[r²SCAN] K2SrCd2Te4 [C2/m]: volume = 37 Å³/atom
[LDA] RhPdAs [P4/nmm], +0.8% uniaxial strain along [100]: volume = 15 Å³/atom
[r²SCAN] Pb2TeS [P4/mmm]: density = 7.657 g/cm³, mean distance to the nearest neighbour = 3.145 Å, lattice constant a = 4.447 Å, lattice constant c = 6.294 Å, mean distance from the Pb site to its 6 nearest neighbours = 3.146 Å
[SevenNet-0 (machine-learned potential)] CsCl-type RhIn, -0.5% (110) biaxial strain: volume = 17 Å³/atom; vs experiment: unstrained RhIn (Pm-3m): volume = 16.32 Å³/atom (diffraction)
[PBEsol] LiAuH2S2 [Pm], 12 GPa: hole mass (harmonic mean over directions) = 0.302 m_e
[PET-OMat-S (machine-learned potential)] Nb3In intermetallic [Pm-3n], uniaxial ε_[110] = +1.5%, ε_⊥ = 0: energy relative to the unstrained cell = 1.704 meV/atom, uniaxial stress, positive in tension = 1.751 GPa
[rev-vdW-DF2] WVSTe3 [P3m1]: formation energy = -0.3 eV/atom
[PBEsol] MgTlO6Br [P312], using the MgTlO6I cell parameters: bulk modulus = 89 GPa